Computed values

crystal & symmetry & case & functional & volume [Å³ per atom] & experimental value \\
\hline
LuGaO$_{3}$ & Cm, No. 8 & - & PBE+D4 & 16.0 & - \\
AlB3N2P2 & R3m & - & PET-OMat-S (machine-learned potential) & 10.1 & - \\
LiCuMn2O4 & P-1 & -2.4% biaxial strain in the (001) plane & PET-OMat-S (machine-learned potential) & 11.6 & - \\
CdI2-type MgCl$_{2}$ & - & - & PBE+D3(BJ) & 22.1 & volume = 22.68 Å³/atom (diffraction) \\
SrAu$_{5}$ & P6/mmm, No. 191 & -0.75% uniaxial deformation along [0001] & PET-OMat-S (machine-learned potential) & 21.9 & unstrained SrAu5 (P6/mmm): volume = 21.10 Å³/atom (diffraction) \\
GeSiO4 & C2221 & - & DFT (PBEsol) & 13.4 & - \\
MnFe$_{2}$Pd$_{4}$Ni$_{5}$ & P4mm, No. 99 & - & DFT (PBEsol) & 12.3 & - \\
O2-lithium cobalt dioxide & P6$_{3}$mc & - & DFT (PBE) & 8.3 & LiCoO2 (R-3m): volume = 8.04 Å³/atom (298 K, diffraction) \\